Calculations on CuBr [F-43m] (on the lattice of CuCl) with PET-OMat-S (machine-learned potential) yield a bulk elastic modulus of 96 GPa. In the lab, unstrained CuBr (zincblende, F-43m) shows a bulk modulus of 39 GPa. With PET-OMAD-S (machine-learned potential), we obtain for InAl$_2$AsSb$_2$ [P3m1] (lattice parameters set to GaAl$_2$AsSb$_2$ values) a bulk elastic modulus of 67 GPa. With DFT-LDA, we obtain for Sn$_3$P$_4$ [P6$_3$/m] a bulk elastic modulus of 45 GPa. With DFT (PBE), we obtain for CsCl-type LiPd [Pm$\bar{3}$m] a bulk elastic modulus of 75 GPa. Calculations on CaF2-type cobalt disilicide with DFT (PBEsol) yield a bulk elastic modulus of 195 GPa. In the lab, CoSi2 (Fm-3m) shows a bulk modulus of 158 GPa (298 K, 660 A film on Si(100), from fitted C11 and C12, Brillouin scattering). Calculations on Cu3Au-type Ni$_3$Mn with PET-OMat-S (machine-learned potential) yield a bulk elastic modulus of 178 GPa. With PET-OMat-S (machine-learned potential), we obtain for Rh$_5$CoAl$_6$ [Cmmm] a bulk elastic modulus of 186 GPa. Calculations on Ni$_2$Ag$_3$Cu$_2$Ga [Pmmm] with PET-OMat-S (machine-learned potential) yield a bulk elastic modulus of 124 GPa. Calculations on Ge2N2O [Cmc21] with DFT (PBEsol) yield a bulk elastic modulus of 78 GPa. Calculations on Al$_4$P$_3$As [Amm2] with DFT (PBE) yield a bulk elastic modulus of 79 GPa. Calculations on Sr3PBi [Pm-3m] with PBEsol+D3(BJ) yield a bulk elastic modulus of 36 GPa. With DFT (PBE), we obtain for Al$_4$NP$_3$ [R3m] a bulk elastic modulus of 93 GPa. With PET-OMAD-S (machine-learned potential), we obtain for GaAlP$_2$ [P$\bar{4}$m2] a bulk elastic modulus of 81 GPa. Calculations on ScVCl8 [P2] with SevenNet-l3i5+D3(BJ) (machine-learned potential) yield a bulk elastic modulus of 11 GPa. With BLYP, we obtain for cubic lead titanate [Pm$\bar{3}$m] a bulk elastic modulus of 168 GPa. In the lab, PbTiO3 (P4mm) shows a bulk modulus of 81.56 GPa. With DFT (PBE), we obtain for CaMgSeTe [R3m] a bulk elastic modulus of 47 GPa. With DFT (PBEsol), we obtain for ZrHfC$_2$ [P4/mmm] a bulk elastic modulus of 243 GPa. With DFT (PBEsol), we obtain for Co [Fm-3m] a bulk elastic modulus of 242 GPa. Experiment gives it a bulk modulus of 187 GPa (fcc). Calculations on Fe$_5$Co$_3$Pt$_2$ [P4/mmm] with MACE-MPA-0 (machine-learned potential) yield a bulk elastic modulus of 201 GPa. Calculations on Fe3Pt4Ni5 [Amm2] with PET-OMat-S (machine-learned potential) yield a bulk elastic modulus of 149 GPa. With PET-OMAD-S (machine-learned potential), we obtain for TiSiC$_2$ [P3m1] (P3m1 site ordering, fraction of unlike pairs = 38%) a bulk elastic modulus of 181 GPa. With MACE-MPA-0 (machine-learned potential), we obtain for HfWCN [R3m] a bulk elastic modulus of 280 GPa. Calculations on K2TaSbO6 [P4/mmm] with PET-MAD-S 1.6 (machine-learned potential) yield a bulk elastic modulus of 177 GPa. Calculations on δ-tungsten mononitride [P$\bar{6}$m2] with PET-MAD-S 1.6 (machine-learned potential) yield a bulk elastic modulus of 350 GPa. As measured, it has a bulk modulus of 383 GPa. Calculations on HfSn$_4$S$_8$Se$_2$ [P3m1] with PET-MAD-S 1.6+D3(BJ) (machine-learned potential) yield a bulk elastic modulus of 37 GPa. Calculations on NiAg$_9$ [P$\bar{6}$m2] with MACE-MPA-0 (machine-learned potential) yield a bulk elastic modulus of 85 GPa. With MEAM (force field), we obtain for MnFeNi2 [Cmmm] a bulk elastic modulus of 169 GPa. With SevenNet-l3i5 (machine-learned potential), we obtain for BiSbO4 [Cmmm] a bulk elastic modulus of 139 GPa. With EAM (force field), we obtain for Fe5Co4Ni [P4/mmm] a bulk elastic modulus of 174 GPa. Calculations on Mg$_4$ZnO$_5$ [R$\bar{3}$m] with SevenNet-0 (machine-learned potential) yield a bulk elastic modulus of 142 GPa. With DFT (PBE), we obtain for PbGe$_2$S$_3$ [P$\bar{3}$m1] a bulk elastic modulus of 59 GPa. Calculations on InGa2PAs2 [Imm2] with DFT (PBEsol) yield a bulk elastic modulus of 69 GPa.